Compound  Symmetry  measured  Functional  Remark  Result
AsMg₂SbSr  P3m1  -  DFT-PBEsol  -  volume per atom 27.0 Å³ per atom
Al₃NiRu₂  P4/mmm  -  DFT (r2SCAN)  -  softest optical mode frequency at q = 0 (negative if unstable) 127.2 1/cm
CoNiPt₂  C2/m  -  hybrid DFT (HSE06)  without LO-TO splitting  highest phonon wavenumber at q = 0 (without LO–TO splitting) 240 1/cm
MoSi₆TaW  Fmm2  -  vdW-DF-cx  -  DOS within ~0.2 eV of EF 0.274 states/eV per atom
ordered Ba₀.₂₅Sr₀.₇₅ClI  I4mm  -  DFT (LDA)  doubtful  directional harmonic mean hole mass ⟨1/mh*⟩⁻¹ 0.580 m0
Al₅Ta  P4/mmm  -  rMS-RPBEl  -  volume per atom 16.5 Å³ per atom
CdP₂  P3̄m1  CdP2 (P43212): band gap 2.02 eV (single crystal, 293 K)  DFT (LDA)  -  calculated band-gap energy 0.00 eV
Ge3As4  Fd-3m  -  hybrid DFT (HSE06)  -  formation energy per atom 0.28 eV per atom